First-principles data

Crystal; Space group; System; Method; Remark; Result; expt.
cubic ScZnIn; F4̄3m; -; DFT (r2SCAN); doubtful; "λ_e-ph 0.102; mean free path of electrons at 300 K 18.15 nm"; -
rhombohedral Bi₂PS; R3̄m; -; MS-B86bl; -; volume per atom 25.0 Å³/atom; -
rhombohedral Pt₂Au₃; R3̄m; biaxially strained by +2% in the (0001) plane; EAM (force field); -; volume per atom 17.8 Å³/atom; -
cubic LuCo₄Au; F4̄3m; -; WC; doubtful: it includes the strain energy of another functional's geometry; formation energy -0.18 eV/atom; -
orthorhombic BaSrCaFeO₅; Imm2; -; PBEsol+SOC; doubtful: the k-mesh, or the interpolation on it, may be too coarse; net spin moment 0.31 μB/atom; -
cubic MgZrIrRh; F4̄3m; constrained to the MgTiIrRh lattice; DFT (r2SCAN); without LO-TO splitting; maximum zone-center phonon frequency (no LO-TO splitting) 355 cm-1; -
tetragonal Nb₃Ru₄Cu; I4/mmm; biaxially strained by -1.2% in the (001) plane; hybrid DFT (HSE06); -; electronic density of states near the Fermi level (within about 0.2 eV) 0.182 states/eV per atom; -
hexagonal TiRuGe; P6̄2m; -; hybrid DFT (HSE06); doubtful: it includes the strain energy of another functional's geometry; formation energy -0.76 eV/atom; -
tetragonal GeSi₇; P4̄m2; -4.5% uniaxial strain parallel to [001]; PET-OMAD-S (machine-learned potential); -; volume per atom 20.0 Å³/atom; -
Zn4S2SeTe; Cm; -; DFT (PBEsol); doubtful; "mean high-frequency relative permittivity 7.171; long-wavelength index of refraction (isotropic average) 2.678"; -
cubic RhCd; P2₁3; constrained to the RhSn lattice; HSE03; -; electronic density of states near the Fermi level (within about 0.2 eV) 0.714 states/eV per atom; -
tetragonal W₃IrPt₂; P4/mmm; constrained to the Nb₃IrPt₂ lattice; hybrid DFT (HSE06); -; computed E_gap 0.00 eV; -
trigonal Pb₅CdSe₃Te₃; P3m1; -; DFT (PBEsol); -; softest optical mode frequency at q = 0 (negative if unstable) 28.02 cm-1; -
L10 NiFe; P4/mmm; -1.5% uniaxial strain along [100]; DFT (PBEsol); -; net spin moment 1.57 μB/atom; unstrained Fe0.5Ni0.5 (alloy, Fm-3m): saturation moment per atom 1.65 μB (magnetisation)
rhombohedral HfSn₃S₆Se₂; R3̄m; -; DFT-LDA; doubtful: it includes the strain energy of another functional's geometry; formation energy -0.69 eV/atom; -
tetragonal CoCu₅; P4/mmm; -; MACE-MPA-0 (machine-learned potential); without LO-TO splitting; maximum zone-center phonon frequency (no LO-TO splitting) 231 cm-1; -
orthorhombic HgBe₃S₂Se₂; Pmm2; -; DFT (r2SCAN); -; "softest optical mode frequency at q = 0 (negative if unstable) 28.71 cm-1; mean high-frequency relative permittivity 6.290; long-wavelength index of refraction (isotropic average) 2.508"; -
Na2Ti2O5; C2/m; -; DFT (PBEsol); -; "softest optical mode frequency at q = 0 (negative if unstable) -60.92 cm-1; mean high-frequency relative permittivity 3.688; long-wavelength index of refraction (isotropic average) 1.920"; -
tetragonal ZrIrRhIn; I4̄m2; -; WC; -; "electronic density of states near the Fermi level (within about 0.2 eV) 0.276 states/eV per atom; mean magnitude of the group velocity on the Fermi surface 6.933 10⁵ m/s"; -
hexagonal LuNiZn₄; P6̄m2; -; DFT (r2SCAN); -; "electronic density of states near the Fermi level (within about 0.2 eV) 0.462 states/eV per atom; orientationally averaged unscreened plasma frequency 4.855 eV; in-plane Drude plasma frequency 4.497 eV; Drude plasma energy ħω_p along the c axis 5.502 eV; direction-averaged ρλ 12.43 10⁻¹⁶ Ω m²; resistivity–mean free path product in the basal plane 13.76 10⁻¹⁶ Ω m²"; -
tetragonal KLiZnS₂; I4̄m2; -; DFT (r2SCAN); -; volume per atom 20.5 Å³/atom; -
Mo3TiC2Sn2; P3m1; -; optB88-vdW; doubtful: it includes the strain energy of another functional's geometry; formation energy -0.22 eV/atom; -
monoclinic Y₃Zn₂CdIn₆; C2/m; -; DFT (r2SCAN); -; electronic density of states near the Fermi level (within about 0.4 eV) 0.333 states/eV per atom; -
Zr2CuAl2; P4/mbm; on the lattice of Zr2AuAl2; DFT-LDA; -; computed E_gap 0.00 eV; -
trigonal Li₂HfI₆; P3̄1m; -; HSE06+D3; without LO-TO splitting; maximum zone-center phonon frequency (no LO-TO splitting) 243 cm-1; -
Sc2PdAg; P4/mmm; -; PET-OMAD-S (machine-learned potential); -; formation energy -0.61 eV/atom; -
orthorhombic RuAl₂; Pnma; -; DFT (r2SCAN); -; computed E_gap 0.00 eV; RuAl2 (Fddd): band gap 0.3 eV (polycrystal, 95% dense, Arrhenius fit of resistivity above 500 K)
tetragonal RhAlCu₆; P4/mmm; -; PET-OMat-S (machine-learned potential); -; bulk modulus B_0 151 GPa; -
CuAu-type NbIr; -; -1% uniaxial strain parallel to [100]; hybrid DFT (HSE06); without LO-TO splitting; maximum zone-center phonon frequency (no LO-TO splitting) 212 cm-1; -
CoPbF6; R-3; -; DFT (PBEsol); -; "density ρ 5.169 g/cm^3; mean nearest-neighbor separation 1.934 Å; cell length a 5.425 Å; cell parameter along the c axis 14.38 Å; average nearest-neighbor distance at the 6-coordinate Co site 1.887 Å"; -
Cu3PS4; Pmn21; +0.8% biaxial strain in the (001) plane; v2-sregTM; -; computed E_g (direct) 1.237 eV; -
trigonal Sn₂S₂SeTe; P3m1; -; vdW-DF-cx; -; electronic density of states near the Fermi level (within about 0.2 eV) 0.248 states/eV per atom; -